ordered Hf0.4Ti0.6N in R-3m, no. 166
functional: DFT-PBEsol
density of states within about 0.2 eV of the Fermi level: 0.398 states/eV per atom

Sn2GeP4 in P21/m, no. 11
functional: LAK
formation energy: 0.26 eV per atom

Pt2Ni2SiGe3 in Pm, -1.5% biaxial strain in the (001) plane
functional: PET-OMat-S (machine-learned potential)
volume: 14.7 Å³ per atom

TiV3O8 in P2/m, -2.25% biaxial strain in the (001) plane
functional: DFT-PBEsol
net magnetic moment: 0.24 μB per atom

ZnScSi in P-6m2, no. 187, lattice parameters set to ScAuSi values
functional: DFT-PBE
density of states within about 0.4 eV of the Fermi level: 0.497 states/eV per atom
highest zone-centre vibration of the computed cell: 307.8 cm⁻¹

NaPt3Al in P6/mmm, -2% uniaxial strain along [0001]
functional: DFT-PBE
volume: 17.4 Å³ per atom

hcp Ag in P63/mmc
functional: WC
density of states within about 0.2 eV of the Fermi level: 0.279 states/eV per atom
mean Fermi velocity: 13.37 10⁵ m/s

Ta5Ge3 in I4/mcm, no. 140, uniaxial strain ε = +0.5% along [110]
functional: PET-OMat-S (machine-learned potential)
energy relative to the unstrained cell: 0.378 meV/atom
uniaxial stress, positive in tension: 1.438 GPa

InMg2Mn in Fm-3m, no. 225
functional: DFT (LDA)
calculated band gap: 0.00 eV

CuGa2 in P-3m1, no. 164, lattice parameters set to Al2Cu values
functional: MS2
density of states within about 0.2 eV of the Fermi level: 0.271 states/eV per atom
mean Fermi velocity: 10.54 10⁵ m/s

GaP in F-43m, no. 216, lattice parameters set to GaAs values
functional: HSE06@PBE
calculated band gap: 1.25 eV
lab value: unstrained GaP (F-43m): band gap 2.26 eV (approximate)

NiSi2 in Fm-3m
functional: DFT-PBE
elastic constant C44: 69.55 GPa

hexagonal-diamond Ge in P63/mmc, +0.8% uniaxial strain along [11-20]
functional: PET-OMat-S (machine-learned potential)
remark: without LO-TO splitting
highest zone-center phonon frequency: 275 cm⁻¹
lab value: unstrained Ge (4-layer polytype, P63/mmc): highest zone-centre phonon 299 cm⁻¹ (powder, Raman)

GaAl2BAs4 in P-42m, no. 111, under biaxial strain of +2.4% in the (001) plane
functional: GFN1-xTB (tight binding)
volume: 20.2 Å³ per atom

C54-TiSi2
functional: DFT-PBE
density of states within about 0.2 eV of the Fermi level: 0.356 states/eV per atom

ZnNiZr6 in Pm-3, no. 200, uniaxial strain ε = -0.8% along [111]
functional: DFT-PBEsol
density of states within about 0.2 eV of the Fermi level: 1.281 states/eV per atom
energy relative to the unstrained cell: 0.047 meV/atom
uniaxial stress, positive in tension: -0.119 GPa

GaNi3 in Pm-3m
functional: AM05
formation energy: -0.34 eV per atom

BaCa2Ti3O9 in Cmmm
functional: PET-OMat-S (machine-learned potential)
volume: 12.2 Å³ per atom

SnSiO4 in C2
functional: DFT-PBEsol
mean electron effective mass: 0.65 electron masses

Ag2NiMn in P4/mmm, no. 123, lattice parameters set to MnNiZn2 values
functional: DFT (LDA)
remark: doubtful
spin polarisation near the Fermi level: 8.35 %

Ni3Pt3FeMn in Pmm2, no. 25
functional: PET-OMat-S (machine-learned potential)
volume: 13.2 Å³ per atom

NbW2S6, sheet, +1.2% uniaxial strain along a shortest lattice vector
functional: DFT-PBE
calculated band gap: 0.00 eV

TiMoSi4 in Amm2
functional: DFT-PBE
volume: 14.3 Å³ per atom

InP2N3 in P6/mmm
functional: r2SCAN+rVV10
calculated band gap: 0.00 eV